Computed values

[r2SCAN] titania(B) (space group C2/m), (001) facet, 12.4 Å thick film: electron affinity = 4.26 eV [experimental value: TiO2 (phase not stated): electron affinity = 3.9 eV]
[PBEsol] (0001) Cu3 Sn1 surface (space group P63/mmc), 8.5 Å thick film: specific surface energy = 1.11 J/m²
[PBE] P2 S6 Zr1 (space group P42/m): a-axis lattice constant = 6.912 Å, c-axis lattice parameter = 9.527 Å, density ρ = 2.521 g cm⁻³, average nearest-neighbor distance = 2.098 Å, mean nearest-neighbour (NN) distance of phosphorus for a coordination number of 4 = 2.102 Å [experimental value: a = 6.682, c = 9.489 Å (single crystal)]
[LDA] ordered Ti0.5Zr0.5SSe (space group P-3m1), point defect V_Se^{0}, supercell size: 24 atoms: electronic DOS in a window of about ±0.4 eV centered on the Fermi energy = 0.559 states/eV per atom
[PET-OMat-S+D3(BJ) (machine-learned potential)] Mo1 Se1 Te1 (space group P63mc): elastic constant C44 = 17.85 GPa, Poisson's ratio (Voigt–Reuss–Hill average) = 0.236
[PET-OMAD-S+D3(BJ) (machine-learned potential)] zinc-blende ZnS (space group F-43m), (110) surface, 7.7 Å film: specific surface energy = 0.78 J/m²
[PBE] O8 Ti1 V2 W1 (space group Pm): electronic DOS in a window of about ±0.4 eV centered on the Fermi energy = 0.361 states/eV per atom, spin polarisation in the vicinity of the Fermi level = 68.73 %, maximum site-projected spin moment = 1.703 Bohr magnetons
[HSE06@PBE] (001) c-sodium thioantimonate surface, 14.2 Å thick film: theoretical direct band gap = 3.131 eV
[PBEsol] (110) In1 N2 Y1 surface (space group P4/mmm), 9.5 Å thick film: work function = 3.72 eV
[PBE+D3(BJ)] WMoO4 (space group P-6m2), Cl substituting for O (next to 3 W), 25% Cl (remark: doubtful): total magnetization of the cell = 0.158 Bohr magnetons, maximum site-projected spin moment = 0.073 Bohr magnetons
[HSE06@PBE] ordered Sn0.5Ge0.5O2 (space group Cmmm): theoretical direct band gap = 2.776 eV
[AM05] N4 Sc1 Ti3 (space group R-3m): electronic DOS in a window of about ±0.4 eV centered on the Fermi energy = 0.341 states/eV per atom